We ran r2SCAN on Ti2VIr in P4/mmm and found that its theoretical band gap with SOC is 0.00 eV.

We ran r2SCAN on Ba6AgP in P-31c and found that its mean atomic volume is 55 Å³/atom.

We ran r2SCAN on Hf2Pd4ZnAl in P-3m1 and found that its mean atomic volume is 17 Å³/atom.

When Pt2ZnGa4 in R-3m is calculated with r2SCAN, the Fermi-level density of states is 0.42 per eV per atom.

When BaAgGaGe2 in I-4m2 is calculated with r2SCAN, the magnitude of the Ge quadrupole coupling constant is 43.8 MHz and the frequency of the uppermost Ge NQR line is 7.29 MHz.

When CuAm3GeS7 in P63 is calculated with r2SCAN, the net spin moment is 1.5 μB per atom.

We ran r2SCAN on K2Ti(IO3)6 in R-3 and found that its VB1–VB2 splitting is 0.10 eV.

When HfIrPtCu in Pmmm is calculated with r2SCAN, the electronic density of states N(EF) with SO coupling is 0.18 per eV per atom and the E_coh with spin-orbit coupling is 6.15 eV/atom.

We ran r2SCAN on Sc4CoIr in C2/c and found that its number of electrons in occupied 3d states per Sc atom is 1.8, its Sc 3d-band center vs. EF (occupied states) is -1.93 eV, its number of electrons in occupied 3d states per Co atom is 8.0, its Co 3d-band center vs. EF (occupied states) is -1.85 eV, its number of electrons in occupied 5d states per Ir atom is 8.2 and its Ir 5d-band center vs. EF (occupied states) is -3.04 eV.

We ran r2SCAN+rVV10 on CuNb2Se4 in P3m1 and found that its optical absorption per unit volume of a small spherical particle in water between 400 and 700 nm is 8.0 μm²/μm³ and its optical absorption per unit volume of a small spherical particle in water between 700 and 1350 nm is 1.8 μm²/μm³.

We ran r2SCAN+U on CoSb3(PO4)6 in P1 and found that its unsigned on-site spin magnetic moment (Co, w/ SOC) is 3.14 μB and its total spin mag. moment incl. SO coupling is 4.00 μB per formula unit.

We ran r2SCAN on Ca2Cu2SbAs in P-6m2 and found that its bulk/shear modulus ratio is 1.52, its speed of longitudinal sound waves is 4.81 km s⁻¹, its transverse elastic wave velocity vt is 2.85 km s⁻¹, its Debye sound velocity vD is 3.15 km s⁻¹, its Debye temperature is 337 K and its minimum lattice thermal conductivity κ_min is 0.75 W m⁻¹ K⁻¹.

We ran r2SCAN on HfZrSi in P-62m and found that its Hf 5d projected DOS at the Fermi level (states/eV per Hf atom) is 0.49, its Zr 4d projected DOS at the Fermi level (states/eV per Zr atom) is 0.58 and its Si 3p projected DOS at the Fermi level (states/eV per Si atom) is 0.090.

When Fe2RhBr8 in Cm is calculated with r2SCAN+U+rVV10, the c-axis hole effective mass is 8.4 m_e.

When BaAg2Zn in R3m is calculated with r2SCAN, the main component Vzz of the EFG tensor at Ba is -6.66 ×10²¹ V/m², the EFG asymmetry parameter η at the Ba site is 0.00, the magnitude of the Ba quadrupole coupling constant is 38.0 MHz, the frequency of the uppermost Ba NQR line is 19.0 MHz, the main component Vzz of the EFG tensor at Zn is 7.14 ×10²¹ V/m² and the EFG asymmetry parameter η at the Zn site is 0.00.

We ran r2SCAN on VRuRhGe in I-4m2 and found that its number of electrons in occupied 4s states per Ge atom is 1.3, its Ge 4s-band center vs. EF (occupied states) is -10.09 eV, its number of electrons in occupied 4p states per Ge atom is 2.9 and its Ge 4p-band center vs. EF (occupied states) is -4.66 eV.

When SrLaPt2As2 in P-3m1 is calculated with r2SCAN, the Sr 4d projected DOS at the Fermi level (states/eV per Sr atom) is 0.091, the La 5d projected DOS at the Fermi level (states/eV per La atom) is 0.16, the La 4f projected DOS at the Fermi level (states/eV per La atom) is 0.042, the Pt 5d projected DOS at the Fermi level (states/eV per Pt atom) is 0.18, the As 4s projected DOS at the Fermi level (states/eV per As atom) is 0.019 and the As 4p projected DOS at the Fermi level (states/eV per As atom) is 0.21.

When Rb2SnAs2 in Ibam is calculated with r2SCAN+rVV10, the single-crystal elastic constant C44 is 1.6 GPa, the single-crystal elastic constant C55 is 7.8 GPa and the single-crystal elastic constant C66 is 7.3 GPa.

When HfIrCuIn in F-43m is calculated with r2SCAN, the mean atoms-in-molecules (AIM) charge on Hf is 1.69 e, the mean atoms-in-molecules (AIM) charge on Ir is -1.81 e, the mean atoms-in-molecules (AIM) charge on Cu is -0.30 e and the mean atoms-in-molecules (AIM) charge on In is 0.42 e.

We ran r2SCAN+rVV10 on C18H26CuN4O4 in P-1 and found that its mean atoms-in-molecules (AIM) charge on N is -1.30 e, its mean atoms-in-molecules (AIM) charge on H is 0.06 e, its mean atoms-in-molecules (AIM) charge on Cu is 1.15 e, its mean atoms-in-molecules (AIM) charge on C is 0.41 e and its mean atoms-in-molecules (AIM) charge on O is -1.25 e.

When ScHfMo4 in F-43m is calculated with r2SCAN, the mean atoms-in-molecules (AIM) charge on Sc is 1.53 e, the mean atoms-in-molecules (AIM) charge on Hf is 1.31 e and the mean atoms-in-molecules (AIM) charge on Mo is -0.71 e.

We ran r2SCAN on CaYGa3 in Cmcm and found that its mean atomic volume is 23 Å³/atom.

We ran HSE06 on MnInO3 in P63cm and found that its largest unsigned sphere-projected magnetic moment among manganese sites is 3.27 μB. Experimentally, it has an ordered moment of 3.25 μB (hexagonal manganite, for Mn, 1.5 K, neutron powder diffraction).

When Rb4BiNp3S8 in R-3m is calculated with r2SCAN+rVV10, the conduction-band effective mass parallel to the ab plane is 0.60 m_e and the effective mass of electrons along the crystallographic c axis is 0.84 m_e.

When Rh5AuAl4 in P4/mmm is calculated with r2SCAN, the shear modulus is 99.4 GPa, the Young's modulus E is 257 GPa, the lateral contraction ratio ν is 0.29, the volumetric mass density is 9.91 g/cm³, the incompressibility K is 206 GPa and the A^U is 0.07.

We ran r2SCAN+rVV10 on TiSnS4 in P2/m and found that its mean atomic volume is 21 Å³/atom.

We ran r2SCAN+U on SrNpTiO6 in P-31c and found that its dNN(Ti–O) is 1.97 Å, its dNN(Np–O) is 2.06 Å and its dNN(Sr–O) is 2.55 Å.

When YInPo2 in R-3m is calculated with r2SCAN+rVV10, the dNN(Y–Po) is 3.17 Å and the dNN(In–Po) is 3.41 Å.

We ran r2SCAN on CeZnPN in R-3m and found that its electron effective mass m* is 4.40 m_e.

When Cs2V3MoF12 in R-3m is calculated with r2SCAN+U, the formation energy is -3.1 eV/atom.

When MgPt5Te in P4/mmm is calculated with r2SCAN, the Pt 5d projected DOS at the Fermi level (states/eV per Pt atom) is 0.19, the Te 5s projected DOS at the Fermi level (states/eV per Te atom) is 0.027 and the Te 5p projected DOS at the Fermi level (states/eV per Te atom) is 0.067.

We ran r2SCAN+rVV10 on C27H29NO6S in P1 and found that its number of electrons in occupied 2p states per N atom is 3.8, its DOS-weighted average of E − E_VBM over occupied N 2p states is -3.78 eV, its number of electrons in occupied 3p states per S atom is 1.7 and its DOS-weighted average of E − E_VBM over occupied S 3p states is -7.14 eV.